Compound & Space group & System & Functional & Remark & Result & experiment \\
\hline
tetragonal CsAuI3 perovskite & I4/mmm & on the r2SCAN+rVV10 structure & G0W0 from r2SCAN & - & calculated band gap 0.90 eV & optical gap 1.31 eV (distorted perovskite, optical reflectivity) \\
tetragonal Fe2As (diiron arsenide) & P4/nmm, no. 129 & - & HSE06+D3 & - & volume 13.7 Å³/atom & volume 13.10 Å³/atom (diffraction) \\
monoclinic MnB4 (manganese tetraboride) & P21/c, no. 14 & - & r2SCANh & - & volume 7.1 Å³/atom & MnB4 (C2/m): volume 7.33 Å³/atom (diffraction) \\
trigonal In3Pd2 & P-3m1, no. 164 & - & HSEsol & - & volume 19.4 Å³/atom & - \\
Bi12SiO20 & I23 & - & r2SCAN+D3 & - & elastic constant C33 139 GPa; elastic constant C44 26.4 GPa; elastic constant C66 26.4 GPa & C44 25 GPa (295 K, piezoelectric resonance) \\
AlB2-type chromium diboride & P6/mmm, no. 191 & - & r2SCAN+D4 & - & elastic constant C33 416 GPa; elastic constant C44 156 GPa; elastic constant C66 271 GPa & C33 343.3 GPa (single crystal, 300 K, rectangular parallelepiped resonance), C44 143.1 GPa (single crystal, 300 K, rectangular parallelepiped resonance), C66 233.2 GPa (single crystal, 300 K, rectangular parallelepiped resonance) \\
chalcopyrite cadmium germanium phosphide & - & - & LAK & - & lattice constant a 5.853 Å; lattice constant c 10.956 Å & a = 5.738, c = 10.765 Å (chalcopyrite, single crystal, X-ray diffraction) \\
B35 iron germanide & - & - & r2SCAN+D4 & - & lattice constant a 4.968 Å; lattice constant c 4.073 Å & a = 4.995, c = 4.053 Å (hexagonal B35 (CoSn-type) kagome, undistorted 1x1x1, single crystal, 300 K, single-crystal X-ray diffraction) \\
La3Ni & Pnma & - & LAK & - & formation energy -0.09 eV/atom & formation enthalpy -52.1 kJ/mol \\
pyrochlore yttrium dititanate & - & - & HSE06 & - & formation energy -3.50 eV/atom & formation enthalpy -3870 kJ/mol (powder, 298.15 K, oxide melt solution calorimetry) \\
monoclinic CrS (chromium(II) sulfide) & C2/c, no. 15 & - & HSEsol & - & formation energy -1.03 eV/atom & formation enthalpy -155.65 kJ/mol (monoclinic, 298 K) \\
rhodochrosite (manganese carbonate) & R-3c, no. 167 & - & LAK & - & elastic constant C33 130 GPa; elastic constant C44 43.1 GPa; elastic constant C66 62.2 GPa & C33 133 GPa (Brillouin scattering), C44 44.5 GPa (Brillouin scattering), C66 66 GPa (Brillouin scattering) \\
tetragonal TmPO4 (thulium phosphate) & I41/amd, no. 141 & - & AM05 & without LO-TO splitting & highest zone-center phonon frequency 1050 cm-1 & highest zone-centre phonon 1065 cm⁻¹ (single crystal, 295 K, polarised Raman scattering) \\
orthorhombic NdFeO3 (neodymium orthoferrite) & Pnma, no. 62 & - & BEEF-vdW & - & volume 12.3 Å³/atom & volume 11.82 Å³/atom (293 K, diffraction) \\
C14 Laves phase Mn2Hf & - & - & RPBE & - & formation energy -0.24 eV/atom & formation enthalpy -60.9 kJ/mol (powder, high-temperature direct synthesis calorimetry) \\
NaCl-type praseodymium arsenide & - & - & AM05 & - & volume 27.1 Å³/atom & volume 26.96 Å³/atom (diffraction) \\